Computed values

compound & symmetry & system & method & remark & result & experiment \\
\hline
NaAg3HfTe4 & P-43m & +2.4% uniaxial strain along [001] & PBEsol0 & - & calculated direct band gap 3.531 eV & - \\
C5H5Cl3Ti & P2_1/m & at 1.5 GPa & HSE06+D3(BJ) & - & calculated direct band gap 3.759 eV & - \\
PbZrSi2O7 & C2 & on the lattice of CaZrSi2O7 & GW (G0W0 from HSE06) & - & calculated direct band gap 5.998 eV & - \\
CuAgCdGeSe2Te2 & P1 & -2% uniaxial strain along [010] & r2SCAN0 & - & calculated direct band gap 1.463 eV & - \\
SnGe2S3 & P21/m & - & LDA & doubtful: the gap is so narrow that the bands may be crossed or inverted & calculated direct band gap 0.360 eV & - \\
Ga2B2N3P & R3m & - & HLE16 & - & calculated direct band gap 1.236 eV & - \\
CaSnZn2O4 & Imm2 & - & LDA & - & calculated direct band gap 1.216 eV & - \\
Cs2GeF2Br2Cl2 & Fmmm & - & HSE06 & - & calculated direct band gap 4.034 eV & - \\
ordered WS0.5Se1.5 & P3m1 & - & HSE06+D3(BJ) & - & calculated direct band gap 1.669 eV & - \\
Cd2SnSe3S & Cm & +3.6% uniaxial strain along [001], other dimensions held & B3PW91 & - & calculated direct band gap 2.396 eV & - \\
Cd3BeS2Te2 & Pm & - & HSE06 & - & calculated direct band gap 1.277 eV & - \\
Rn & P6_3/mmc & - & HSE06+D3 & - & calculated direct band gap 6.065 eV; modulus of rigidity (Hill average) 0.99 GPa; Young's modulus E in the Hill approximation 2.50 GPa; total energy with respect to the face-centered cubic phase -0.27 meV atom⁻¹; Poisson's ratio (Voigt–Reuss–Hill average) 0.262 & - \\
shcherbinaite (vanadium(V) oxide) & - & - & HSE06 & doubtful: it relaxed to a cell whose proportions differ from the given one's by over 8% & calculated direct band gap 4.023 eV & smallest direct gap = 2.3 eV (powder, diffuse reflectance) \\
BeMg2Zn2SeTe4 & Cm & - & PBEsol & - & calculated direct band gap 1.304 eV & - \\
Y2Ni2O7 & Fd-3m & - & r2SCAN & - & calculated direct band gap 1.066 eV & - \\
Ba3Fe3Si2TaO14 & P321 & spins 120° order & SOGGA & - & calculated direct band gap 1.281 eV & - \\